formula; symmetry; system; method; remark; result; observed
Au9Pt2Ni; C2/m, no. 12; biaxially strained by +3% in the (001) plane; HSE12; doubtful: the cells may be in different spin or electronic states, so their differences needn't come from the stated change; "mean density of states in a window of roughly ±0.4 eV centred on EF 0.324 states/eV per atom; energy relative to the unstrained structure 16.02 meV atom⁻¹"; -
AuAg3Se2; R32, no. 155; with the lattice vectors of Ag3AuS2; LDA (VWN); -; calculated bandgap energy 0.65 eV; unstrained AuAg3Se2 (I4132): band gap = 0.9 eV (powder, diffuse reflectance)
Cd2BeTe3; P3m1, no. 156; biaxially strained by -2.4% in the (0001) plane; SevenNet-0+D3(BJ) (machine-learned potential); -; "energy relative to the unstrained structure 7.187 meV atom⁻¹; mean biaxial stress (tension positive) -1.583 GPa"; -
WMo5Nb2Ta4; I4/mmm, no. 139; -; PBEsol; -; enthalpy of formation -0.16 eV/atom; -
Ge3C; R-3m, no. 166; biaxially strained by +1.6% in the (0001) plane; HISS; -; "mean density of states in a window of roughly ±0.2 eV centred on EF 0.048 states/eV per atom; energy relative to the unstrained structure 6.651 meV atom⁻¹; mean biaxial stress (tension positive) 3.844 GPa"; -
potassium diiodoaurate; P63/mmc, no. 194; -; r2SCAN; -; cell volume per atom 54.8 Å³ per atom; -
La3KCs2Te6; C2/m, no. 12; with the lattice vectors of Cs2KAc3Te6; r2SCAN; -; "lowest zone-center optical phonon frequency (negative if imaginary) 46.75 cm-1; direction-averaged optical dielectric constant 5.254; direction-averaged n(0) 2.292"; -
InIr2Zr; P4/mmm, no. 123; -; LDA; doubtful; average Fermi velocity 5.522 10⁵ m/s; -